Simulation summary

In experiments on MnSeO4 (Pnma), the volume is 13.39 Å³/atom (diffraction). At the rev-vdW-DF2 level, manganese selenate (Ama2) shows a mean atomic volume of 13.0 A^3/atom. Experiment gives unstrained FeSe2 (Pnnm) a volume of 16.52 Å³/atom (198 K, diffraction). According to SevenNet-l3i5 (machine-learned potential), marcasite-type iron diselenide ((010) biaxial strain, ε = +1%) has a mean atomic volume of 16.9 A^3/atom. In the lab, BiI3 (R-3) shows a volume of 42.23 Å³/atom (diffraction). At the PET-OMAD-S+D3(BJ) (machine-learned potential) level, bismuth triiodide (P-31m) shows a mean atomic volume of 37.8 A^3/atom. According to r²SCAN, Ba3 Hf2 O9 Zr1 (P4/mmm) has a mean atomic volume of 14.6 A^3/atom.